Task: estimate the DFT-LDA result for MoTiS3Te [P3m1, no. 156] (in the unit cell of ZrMoS3Te).
Answer: computed energy gap 0.0 eV

Task: estimate the PBE+D3(BJ) result for RbLaAsCl [R3m] (+1% biaxial strain in the (0001) plane, other dimensions held).
Answer: computed energy gap 1.9 eV

Q: What does vdW-DF-cx give for WC-type MoN (+2.4% isotropic strain within the (0001) plane)?
A: The computed energy gap is 0.0 eV.
When unstrained MoN (hexagonal, ordered, P63mc) is measured, the band gap is 0 eV (a metal, no gap).

Q: What does HSE03 give for bismuthinite (Bi2S3)?
A: The computed energy gap is 1.8 eV.
Experimentally, it has a band gap of 1.3 eV (direct).

Task: estimate the HSE06@PBE result for GeSiO4 [Cc, no. 9] (-2.4% isotropic strain within the (001) plane).
Answer: computed energy gap 6.3 eV

Q: What does PBE0@PBE give for Ga3AlN4 (gallium aluminum nitride) [P3m1, no. 156] (+0.8% [0001] uniaxial strain)?
A: The computed energy gap is 4.2 eV.
When Al0.25Ga0.75N (alloy) is measured, the optical gap is 4.2 eV (film, nanostructure, 10 K, approximate absorption edge, waveguide layer in GaN quantum dot heterostructure, photoluminescence excitation).

Q: What does SCAN give for PbAl2ZrO6 (lead aluminum zirconium oxide) [P4/mmm, no. 123]?
A: The computed energy gap is 2.2 eV.

Task: estimate the DFT-LDA result for W3MoS8 (tungsten molybdenum sulfide) [Pmm2, no. 25].
Answer: computed energy gap 0.8 eV
As measured, Mo0.25W0.75S2 (alloy, P63/mmc) has a band gap of 2.27 eV (1 layer, 300 K, scanning tunnelling spectroscopy).

Task: estimate the SCAN result for W3Mo3B2P2 [Amm2].
Answer: computed energy gap 0.0 eV

Q: What does HSEsol give for GeSb2Se4 [I-4m2] (remark: doubtful: the step to a band edge, which was taken from another method's bands, may not hold here)?
A: The computed energy gap is 0.0 eV.

Q: What does DFT-LDA give for MoO2 (molybdenum oxide) [P42/mnm, no. 136] (in the unit cell of VO2)?
A: The computed energy gap is 0.0 eV.

Task: estimate the HSE06@PBE result for CdGe2Cl6 [P-3m1].
Answer: computed energy gap 3.5 eV

Q: What does GW (G0W0 from LDA) give for ScNbO4 (scandium niobium oxide) [Cmmm, no. 65] (sheared by +3.6% between the [100] and [001] axes)?
A: The computed energy gap is 3.5 eV.
Measurements on unstrained ScNbO4 (monoclinic wolframite-type, P2/c) find a band gap of 4.8 eV (powder, UV-vis diffuse reflectance).

Task: estimate the HSE06@PBE result for cubic HfO2 [Fm-3m, no. 225].
Answer: computed energy gap 5.6 eV
As measured, HfO2 (amorphous) has a band gap of 5.7 eV (electron energy loss spectroscopy).

Task: estimate the DFT (PBE) result for HfZrNbN3 [Imm2] (+1% uniaxial strain along [100]).
Answer: computed energy gap 0.0 eV

Task: estimate the HSE06 hybrid DFT result for Ti3ZrO8 (titanium zirconium oxide) [Pm, no. 6].
Answer: computed energy gap 4.5 eV

Task: estimate the DFT-LDA result for TaNbTi2Si4 (tantalum niobium titanium silicide) [Pmmm, no. 47] (2.5 GPa).
Answer: computed energy gap 0.0 eV

Q: What does rSCAN give for Ba2ZrSnO6 (barium zirconium tin oxide) [P4/mmm, no. 123] (+0.5% isotropic strain within the (001) plane)?
A: The computed energy gap is 2.8 eV.
Experimentally, unstrained BaZr0.5Sn0.5O3 (alloy, Pm-3m) has a band gap of 4.2 eV (UV-vis diffuse reflectance at room temperature).

Task: estimate the HSE06@PBE result for AlSe (aluminum selenide) [C2/m, no. 12].
Answer: computed energy gap 1.9 eV

Task: estimate the HSE06@PBE result for MgZnIn4O8 (magnesium zinc indium oxide) [F-43m, no. 216] (3 GPa).
Answer: computed energy gap 3.1 eV

Task: estimate the HSE06@PBE result for M'-TaYO4 (-1% isotropic strain within the (100) plane).
Answer: computed energy gap 5.9 eV
Measurements on TaYO4 (P2/c) find an optical gap of 5.1 eV (at an unstated temperature, from absorption and luminescence, on a powder).

Q: What does DFT (PBE) give for Au2BiCl (gold bismuth chloride) [R3m, no. 160]?
A: The computed energy gap is 0.0 eV.

Task: estimate the RPBE result for a two-dimensional structure of CaCdCl4 (calcium cadmium chloride) (in-plane uniaxial ε = +1.5%, ⊥ shortest lattice translation).
Answer: computed energy gap 3.9 eV

Task: estimate the DFT-LDA result for CuCoSe2 [P3m1] (remark: not the ground state).
Answer: computed energy gap 0.0 eV